DFT results

Calculations on hexagonal LaGdNi4Ga2 [P-6m2] with LDA+U+SOC yield a mean density of states in a window of roughly ±0.2 eV centred on EF of 0.634 states/eV per atom, a maximum local spin moment of 6.881 μ_B and a maximum absolute local orbital moment of 0.006 μ_B.

Calculations on CdSnAs2 [Ama2] with DFT-r2SCAN yield a mean density of states in a window of roughly ±0.4 eV centred on EF of 0.103 states/eV per atom.

Calculations on rhombohedral CaLa2MnO6 [R-3] with DFT-r2SCAN yield a stiffness matrix element C44 of 47.30 GPa, a maximum local spin moment of 2.638 μ_B, a Voigt-Reuss-Hill Poisson ratio ν_VRH of 0.328, a longitudinal wave speed cL in a polycrystal of 5.955 km/s, a shear sound speed (polycrystalline) of 3.011 km/s and a θD^el of 427.3 K.

Calculations on rhombohedral Nb2Ru3Sn2 [R3m] with DFT-PBEsol yield a formation energy of -0.32 eV per atom.

Calculations on cubic Sc2Zr6SO [Fm-3m] with TM (remark: doubtful: it includes the strain energy of another functional's geometry) yield a formation energy of -0.93 eV per atom.

Calculations on SiSb4Te7 [P-3m1] with vdW-DF3-opt2 yield a formation energy of -0.07 eV per atom.

Calculations on monoclinic Sn5Se5S [Cm] with DFT (LDA) yield a formation energy of -0.45 eV per atom.

With DFT (LDA), we obtain for NiAs-type TiSe a mean atomic volume of 16.2 Å3/atom. Measurements on it find a volume of 17.06 Å³/atom (diffraction).